Computed values

| crystal | space group | case | method | remark | calculated energy gap [eV] | lab value |
|---|---|---|---|---|---|---|
| rhombohedral RbClF2 | R-3m, No. 166 | - | PBE0@PBE | - | 6.21 | - |
| ZrSiO4 | P2 | - | DFT (PBEsol) | - | 4.51 | ZrSiO4 (body-centred tetragonal, I41/amd): band gap 6.5 eV (approximate) |
| orthorhombic MgCd2ZnO4 | Amm2, No. 38 | - | DFT (PBEsol) | - | 0.35 | - |
| monoclinic HgZn3S3Te | Cm, No. 8 | - | r2SCAN meta-GGA | - | 0.43 | - |
| orthorhombic HfTaN2 | Amm2, No. 38 | +3% axial strain along [001] at fixed cross-section | DFT (PBEsol) | - | 0.00 | - |
| Ge-III | - | - | GFN1-xTB (tight binding) | - | 0.57 | - |
| rhombohedral ordered Ga0.5Al0.5 | R-3m, No. 166 | sheared by +3% between the [1-100] and [0001] axes | DFT (PBE) | - | 0.00 | - |
| LiCuB2C2 | P-3m1 | - | HSEsol | - | 1.45 | - |
| cubic SnTe2O6 | Pa-3, No. 205 | - | optB86b-vdW | - | 3.24 | - |
| tetragonal Al2AsN | P4/mmm, No. 123 | - | LDA (VWN) | - | 0.00 | - |
| trigonal In2GaP3 | P3m1, No. 156 | - | HSE06@PBE | - | 1.32 | - |
| tetragonal InPS4 | I-4, No. 82 | - | DFT (PBEsol) | - | 2.25 | band gap 3.44 eV |
| trigonal ordered Hf0.25Zr0.75Se2 | P-3m1, No. 164 | - | HSE06+D3(BJ)-ATM | doubtful: the step to a band edge, which was taken from another method's bands, may not hold here | 0.66 | - |
| monoclinic CoAuNi2Si4 | Pm, No. 6 | - | r2SCAN meta-GGA | - | 0.00 | - |
| rhombohedral Na2TaNbO6 | R3, No. 146 | - | HSE06@PBE | - | 6.25 | - |
| thortveitite-type Cd2As2O7 | C2/m, No. 12 | - | PBE+U | - | 1.50 | - |
| trigonal InGaPAs | P3m1, No. 156 | +2.25% axial strain along [0001] at fixed cross-section | HSE06@PBE | - | 0.84 | - |
| 4H-Ag | P6_3/mmc, No. 194 | +1.5% axial strain along [1-100] at fixed cross-section | SCC-DFTB (tight binding) | - | 0.00 | unstrained Ag (Fm-3m): band gap 0 eV (a metal, no gap) |
| orthorhombic SrCaZr2O6 | Imm2, No. 44 | at 20 gigapascals | PBE0@PBE | - | 6.54 | - |
| trigonal Ga3N2P | P3m1, No. 156 | -3% (0001) biaxial strain, out-of-plane dimension fixed | DFT (PBE) | - | 0.00 | - |
| cubic In3BP4 | P-43m, No. 215 | - | PBE+D3 | - | 0.52 | - |
| orthorhombic SrPbHf2O6 | Pmm2, No. 25 | - | DFT-LDA | - | 3.18 | - |
| trigonal ZrPtS2Se2 | P3m1, No. 156 | - | PBE+D3(BJ) | - | 0.00 | - |
| cubic SrSnO3 | Pm-3m, No. 221 | at 16 gigapascals | PBEsol0 | - | 4.54 | SrSnO3 (Pnma) at ambient pressure: optical gap 4.1 eV (roughly, an indirect gap, at an unstated temperature) |
| SbVC2 | - | nanosheet, biaxial in-plane strain ε = +2.4% | HSE06 hybrid DFT | - | 0.81 | - |
| KNa2PS4 | I-42m | - | DFT-LDA | - | 2.31 | - |
| tetragonal VZn2Al | P4/mmm, No. 123 | (100) in-plane biaxial strain of -1% | DFT (PBEsol) | - | 0.00 | - |
| wurtzite InAs | P63mc | +1% biaxial strain in the (11-20) plane | r2SCAN+D4 | doubtful: so small a gap may close between the k-points | 0.04 | InAs (wurtzite, P63mc): band gap 0.44 eV (nanostructure, 300 K, polarized photocurrent spectroscopy) |
| orthorhombic Fe3CoB4 | Imm2, No. 44 | - | revPBE | - | 0.00 | - |
| orthorhombic Al3B5N8 | Amm2, No. 38 | at 4 gigapascals | rev-vdW-DF2 | - | 2.62 | - |
| thortveitite-type Mn2P2O7 | - | (100) in-plane biaxial strain of -0.5% | HSE06 hybrid DFT | - | 4.54 | - |
| trigonal Cu2Sb2S5 | P-3m1, No. 164 | - | PBE+D3(BJ) | - | 0.00 | - |